Task: estimate the HSE result for Rh₃NiGa₂ (P-3m1, No. 164) (+0.75% shear, axes [0001] and [11-20]).
Answer: mean density of states in a window of roughly ±0.2 eV centred on EF 0.181 states/eV per atom, spin polarization near the Fermi level -15.10 %, maximum atom-resolved spin moment 1.384 Bohr magnetons, strain energy Es 0.214 meV per atom and σ_shear 0.676 GPa

Task: estimate the r2SCAN+D3(BJ) result for ZrSnBr₈ (P2, No. 3).
Answer: calculated lowest direct band-gap energy E_dir 1.930 eV

Q: What does HSE give for HfAgSn (P6₃mc, No. 186) (remark: doubtful: it includes the strain energy of another functional's geometry)?
A: The E_form is -0.17 eV per atom.

Q: What does TASK give for ordered Mg₀.₂₅Zn₀.₇₅Se₀.₅Te₀.₅ (P3m1, No. 156) (P = 2 GPa)?
A: The calculated lowest direct band-gap energy E_dir is 2.296 eV.

Q: What does r2SCAN50 give for K₂LiScI₂Br₄ (I4/m, No. 87) (remark: doubtful: it includes the strain energy of another functional's geometry)?
A: The enthalpy of mixing ΔH_mix from the I4/m end members K₂LiScBr₆ and K₂LiScI₆ is -1.135 meV per atom.

Q: What does r²SCAN give for Sb₃GaP₄ (P3m1, No. 156) (using the In₃GaP₄ cell parameters)?
A: The mean nearest-neighbor separation is 2.475 Å and the mean bond length between the Sb site and its 4 nearest neighbours is 2.577 Å.

Task: estimate the HSE result for NbMo2C2N (Amm2).
Answer: lowest zone-center optical phonon frequency (negative if imaginary) 261.2 cm⁻¹

Task: estimate the r²SCAN result for BaPbIn₂N₂ (Imma, No. 74).
Answer: mean density of states in a window of roughly ±0.4 eV centred on EF 0.273 states/eV per atom

Q: What does r²SCAN give for ordered PbSe₀.₇₅S₀.₂₅ (Cm, No. 8)?
A: The compression modulus is 9 GPa.

Task: estimate the SevenNet-0 (machine-learned potential) result for Sr₂MnO₃ (Immm, No. 71) (ε_[010] = +1%, uniaxial) (remark: without LO-TO splitting).
Answer: highest Γ-point phonon frequency 414 cm⁻¹

Task: estimate the vdW-DF3-opt2 result for WGaS₄ (C2/m, No. 12).
Answer: E_form -0.62 eV per atom

Task: estimate the HSE12 result for Li2InAlTe4 (I-4).
Answer: Debye temperature derived from elastic moduli 185.3 K

Q: What does HSE give for Cd6S5Se (C2/m)?
A: The calculated lowest direct band-gap energy E_dir is 0.946 eV.

Q: What does MACE-MPA-0 (machine-learned potential) give for NaRuO₃ (P2₁/m, No. 11)?
A: The atomic volume is 12.6 Å³/atom.

Q: What does GGA-PBEsol give for BiSbGeO₅ (Cm, No. 8)?
A: The static dielectric constant is 36.4.

Q: What does r²SCAN give for monoclinic wolframite-type cupric tungstate (under biaxial strain of +3% in the (010) plane) (remark: not the ground state; without LO-TO splitting)?
A: The highest Γ-point phonon frequency is 914 cm⁻¹.
As measured, unstrained CuWO4 (P-1) has a highest zone-centre phonon of 905.9 cm⁻¹ (single crystal, Raman scattering).

Q: What does r²SCAN give for Tl2VF6 (Fm-3m) (remark: doubtful: the cells may be in different spin or electronic states, so their differences needn't come from the stated change; without LO-TO splitting)?
A: The highest Γ-point phonon frequency is 601 cm⁻¹.

Q: What does DFT-LDA give for Ag2HgPbS2TeSe (P1) (remark: doubtful: it includes the strain energy of another functional's geometry)?
A: The E_form is -0.10 eV per atom.

Task: estimate the optB88-vdW result for NaSrAs (F-43m).
Answer: lowest zone-center optical phonon frequency (negative if imaginary) 156.4 cm⁻¹

Q: What does DD-RSH-CAM give for Hf2TiGeC4 (P3m1) (on the lattice of Hf2TiSiC4)?
A: The calculated band-gap energy is 1.52 eV.

Task: estimate the PET-OMAD-S (machine-learned potential) result for CsMgZn3As3 (Pmm2).
Answer: E_form -0.38 eV per atom

Task: estimate the DFT-LDA result for CaMg2Pd3 (P4/mmm) (on the lattice of CaMg2Ag3).
Answer: mean density of states in a window of roughly ±0.2 eV centred on EF 0.416 states/eV per atom

Task: estimate the HSE result for TiPtNiZn (I-4m2, No. 119) (ε_[100] = -2.25%, uniaxial).
Answer: calculated band-gap energy 0.00 eV

Q: What does GGA-PBEsol give for Zr₃VC₄ (Cmmm, No. 65)?
A: The calculated band-gap energy is 0.00 eV.